We ran DFT-HSE06 on trigonal KMgCoFe3O8 (P3, No. 143) and found that its maximum on-site magnetic moment is 3.69 μ_B, its magnetization is 0.00 T and its energetic preference for ferromagnetism over the lowest-lying alternative ordering is -457 meV per magnetic atom.
We ran DFT-r2SCAN on tetragonal Mg3Mn2N4 (P42/n, No. 86) and found that its maximum on-site magnetic moment is 2.85 μ_B, its magnetization is 0.00 T and its energetic preference for ferromagnetism over the lowest-lying alternative ordering is -189 meV per magnetic atom.
When trigonal YNiTiS5 (P3, No. 143) is calculated with r2SCAN+rVV10 (remark: the magnetic order is undecided), the maximum on-site magnetic moment is 1.17 μ_B, the magnetization is 0.01 T, the magnitude of the spin polarisation P at the Fermi energy is 7 % and the energetic preference for ferromagnetism over the lowest-lying alternative ordering is 0.0 meV per magnetic atom.
When epsilon-Fe2O3 is calculated with r2SCAN+U+rVV10, the maximum on-site magnetic moment is 3.89 μ_B, the magnetization is 0.00 T and the energetic preference for ferromagnetism over the lowest-lying alternative ordering is -240 meV per magnetic atom. In experiments on Fe2O3 (Pna21), the ordered moment is 3.7 μB (nanostructure, for Fe, neutron powder diffraction at 200 K) and the saturation moment per atom is 0.09378 μB (nanostructure, 5 K, SQUID magnetometry).
When trigonal Sc9B (P-3m1, No. 164) is calculated with DFT-r2SCAN (remark: the magnetic order is undecided), the maximum on-site magnetic moment is 0.56 μ_B, the magnetization is 0.28 T, the magnitude of the spin polarisation P at the Fermi energy is 13 % and the energetic preference for ferromagnetism over the lowest-lying alternative ordering is 1 meV per magnetic atom.
When Sr2Ca2Fe6Ru2GeSi7 (P4mm) is calculated with DFT-r2SCAN (remark: the magnetic order is undecided), the maximum on-site magnetic moment is 2.61 μ_B, the magnetization is 0.00 T, the magnitude of the spin polarisation P at the Fermi energy is 0.00 % and the energetic preference for ferromagnetism over the lowest-lying alternative ordering is -16.2 meV per magnetic atom.
When monoclinic Cu2(BO3)(NO3) (C2, No. 5) is calculated with r2SCAN+U, the maximum on-site magnetic moment is 0.69 μ_B, the magnetization is 0.00 T and the energetic preference for ferromagnetism over the lowest-lying alternative ordering is -13 meV per magnetic atom.
When CaCu4O3 (Pmma) is calculated with DFT-r2SCAN (remark: the magnetic order is undecided), the maximum on-site magnetic moment is 0.19 μ_B, the magnetization is 0.00 T, the magnitude of the spin polarisation P at the Fermi energy is 0.00 % and the energetic preference for ferromagnetism over the lowest-lying alternative ordering is -2 meV per magnetic atom.
When trigonal Bi2Ni2S5 (P3, No. 143) is calculated with r2SCAN+rVV10, the maximum on-site magnetic moment is 1.21 μ_B, the magnetization is 0.00 T and the magnitude of the spin polarisation P at the Fermi energy is 100 %.
When Au2RuMoO6 (P3) is calculated with DFT-r2SCAN (remark: the magnetic order is undecided), the maximum on-site magnetic moment is 1.33 μ_B, the magnetization is 0.05 T, the magnitude of the spin polarisation P at the Fermi energy is 11 % and the energetic preference for ferromagnetism over the lowest-lying alternative ordering is -79 meV per magnetic atom.
When BaFe2GeSe6 (P4212) is calculated with r2SCAN+rVV10, the maximum on-site magnetic moment is 3.47 μ_B, the magnetization is 0.00 T and the energetic preference for ferromagnetism over the lowest-lying alternative ordering is -442 meV per magnetic atom.
When trigonal FeGaAlRhO6 (P3m1, No. 156) is calculated with r2SCAN+U, the maximum on-site magnetic moment is 4.06 μ_B and the energetic preference for ferromagnetism over the lowest-lying alternative ordering is -1 meV per magnetic atom.
We ran DFT-HSE06 on triclinic Sr2La4Al3Ti2WO18 (P-1, No. 2) and found that its maximum on-site magnetic moment is 1.07 μ_B, its magnetization is 0.00 T and its energetic preference for ferromagnetism over the lowest-lying alternative ordering is -77 meV per magnetic atom.
When triclinic Cu2NiTeO5 (P-1, No. 2) is calculated with r2SCAN+U, the maximum on-site magnetic moment is 1.68 μ_B, the magnetization is 0.00 T and the energetic preference for ferromagnetism over the lowest-lying alternative ordering is -3.5 meV per magnetic atom.
We ran r2SCAN+U+rVV10 on LaVF7 (P-1) (remark: the magnetic order is undecided) and found that its maximum on-site magnetic moment is 0.76 μ_B, its magnetization is 0.11 T and its energetic preference for ferromagnetism over the lowest-lying alternative ordering is 0.0 meV per magnetic atom.
When monoclinic Mn2Rh2S5 (C2/c, No. 15) is calculated with r2SCAN+rVV10, the maximum on-site magnetic moment is 3.89 μ_B, the magnetization is 0.00 T, the magnitude of the spin polarisation P at the Fermi energy is 0.00 % and the energetic preference for ferromagnetism over the lowest-lying alternative ordering is -116 meV per magnetic atom.
When monoclinic YRuVO6 (Pc, No. 7) is calculated with r2SCAN+rVV10, the maximum on-site magnetic moment is 0.90 μ_B, the magnetization is 0.00 T and the magnitude of the spin polarisation P at the Fermi energy is 0.00 %.
When orthorhombic Ti17CrAl6 (Amm2, No. 38) is calculated with DFT-r2SCAN, the maximum on-site magnetic moment is 3.12 μ_B, the magnetization is 0.00 T, the magnitude of the spin polarisation P at the Fermi energy is 0.00 % and the energetic preference for ferromagnetism over the lowest-lying alternative ordering is -71 meV per magnetic atom.
We ran DFT-r2SCAN on AcFeO3 (Imma) and found that its maximum on-site magnetic moment is 3.79 μ_B, its magnetization is 0.00 T and its energetic preference for ferromagnetism over the lowest-lying alternative ordering is -335 meV per magnetic atom.
We ran r2SCAN+rVV10 on monoclinic Fe2Ga2Te5 (C2, No. 5) and found that its maximum on-site magnetic moment is 3.20 μ_B, its magnetization is 0.00 T and its energetic preference for ferromagnetism over the lowest-lying alternative ordering is -179 meV per magnetic atom.
We ran r2SCAN+rVV10 on monoclinic Ag5TiS4 (P21/c, No. 14) (remark: the magnetic order is undecided) and found that its maximum on-site magnetic moment is 0.10 μ_B, its magnetization is 0.01 T, its magnitude of the spin polarisation P at the Fermi energy is 5 % and its energetic preference for ferromagnetism over the lowest-lying alternative ordering is 0.0 meV per magnetic atom.
When orthorhombic Co2HfGe (Pnma, No. 62) is calculated with DFT-r2SCAN, the maximum on-site magnetic moment is 1.15 μ_B, the magnetization is 0.00 T, the magnitude of the spin polarisation P at the Fermi energy is 0.00 % and the energetic preference for ferromagnetism over the lowest-lying alternative ordering is -42 meV per magnetic atom.
We ran DFT-HSE06 on tetragonal Y2Cu2O5 (I41/amd, No. 141) and found that its maximum on-site magnetic moment is 0.68 μ_B, its magnetization is 0.00 T and its energetic preference for ferromagnetism over the lowest-lying alternative ordering is -33 meV per magnetic atom.
When orthorhombic HfRu5Cu2 (Pma2, No. 28) is calculated with DFT-r2SCAN (remark: the magnetic order is undecided), the maximum on-site magnetic moment is 0.21 μ_B, the magnetization is 0.00 T, the magnitude of the spin polarisation P at the Fermi energy is 0.00 % and the energetic preference for ferromagnetism over the lowest-lying alternative ordering is 1 meV per magnetic atom.
When Li2Ba4ScOsO6F6 (I4/mmm) is calculated with r2SCAN+rVV10, the maximum on-site magnetic moment is 1.28 μ_B, the magnetization is 0.00 T and the energetic preference for ferromagnetism over the lowest-lying alternative ordering is -58 meV per magnetic atom.
When monoclinic BaY3InSi2 (Pm, No. 6) is calculated with DFT-r2SCAN (remark: the magnetic order is undecided), the maximum on-site magnetic moment is 0.14 μ_B, the magnetization is 0.03 T and the magnitude of the spin polarisation P at the Fermi energy is 32 %.
We ran DFT-r2SCAN on orthorhombic VCrGe2 (Pbam, No. 55) (remark: the magnetic order is undecided) and found that its maximum on-site magnetic moment is 2.35 μ_B, its magnetization is 0.00 T and its magnitude of the spin polarisation P at the Fermi energy is 0.00 %.
We ran DFT-r2SCAN on ScNbFe2SiP (P4/nmm) and found that its maximum on-site magnetic moment is 2.54 μ_B, its magnetization is 0.00 T, its magnitude of the spin polarisation P at the Fermi energy is 0.00 % and its energetic preference for ferromagnetism over the lowest-lying alternative ordering is -5 meV per magnetic atom.
We ran r2SCAN+U on tetragonal LiV4O4F (I4/m, No. 87) and found that its maximum on-site magnetic moment is 2.15 μ_B, its magnetization is 0.00 T and its energetic preference for ferromagnetism over the lowest-lying alternative ordering is -267.9 meV per magnetic atom.
We ran r2SCAN+U on alpha-CaCr2O4 and found that its maximum on-site magnetic moment is 2.43 μ_B, its magnetization is 0.00 T and its energetic preference for ferromagnetism over the lowest-lying alternative ordering is -42 meV per magnetic atom. Measurements on CaCr2O4 (Pnma) find an ordered moment of 2.88 μB (for Cr, 1.5 K, neutron powder diffraction).
We ran r2SCAN+rVV10 on monoclinic YVS3 (C2/m, No. 12) (remark: the magnetic order is undecided) and found that its maximum on-site magnetic moment is 1.69 μ_B, its magnetization is 0.22 T and its energetic preference for ferromagnetism over the lowest-lying alternative ordering is 0.4 meV per magnetic atom.
We ran DFT-r2SCAN on tetragonal ThFe2GeC (P4mm, No. 99) and found that its maximum on-site magnetic moment is 2.43 μ_B, its magnetization is 0.00 T, its magnitude of the spin polarisation P at the Fermi energy is 0.00 % and its energetic preference for ferromagnetism over the lowest-lying alternative ordering is -181 meV per magnetic atom.